With PBE+D3(BJ), we obtain for monoclinic Bi4O3S3 (C2) a volume of 20.7 Å³/atom.

With r²SCAN, we obtain for orthorhombic HfGeO4 (hafnium germanate) (Cmmm) a volume of 10.9 Å³/atom. As measured, HfGeO4 (I41/a) has a volume of 10.34 Å³/atom (diffraction).

Calculations on trigonal Cd3S2Te (P3m1) (-3% biaxial strain parallel to (0001)) with LDA yield a volume of 26.0 Å³/atom.

With LAK, we obtain for InAl2P3 (P3m1) (+2% uniaxial strain along [1-100]) a volume of 22.9 Å³/atom.

Calculations on orthorhombic InGaBSb3 (Imm2) with PBEsol yield a volume of 26.5 Å³/atom.

With LDA, we obtain for trigonal AuGaTe2 (P3m1) a volume of 29.5 Å³/atom.

With PBE, we obtain for monoclinic Hf2TaNbC4 (C2/m) (-1% biaxial strain parallel to (001)) a volume of 11.6 Å³/atom.

Calculations on MgZnAl4O8 (F-43m) (-3% uniaxial strain along [001]) with PBE yield a volume of 9.7 Å³/atom.

With CHGNet 0.3.0 (machine-learned potential), we obtain for ε-FeSi (P213) (+1.6% uniaxial strain along [001]) a volume of 11.0 Å³/atom.

With rigid-ion Morse (force field), we obtain for Sn2GeSiO8 (P2/m) (+0.75% biaxial strain in the (001) plane) a volume of 10.4 Å³/atom.

Calculations on zinc blende gallium(III) nitride with optB88-vdW yield a volume of 11.9 Å³/atom. Experiment gives GaN (P63mc) a volume of 11.52 Å³/atom (diffraction).

With GFN1-xTB (tight binding), we obtain for wurtzite aluminum arsenide (P6_3mc) a volume of 21.7 Å³/atom. Measurements on AlAs (F-43m) find a volume of 22.67 Å³/atom (diffraction).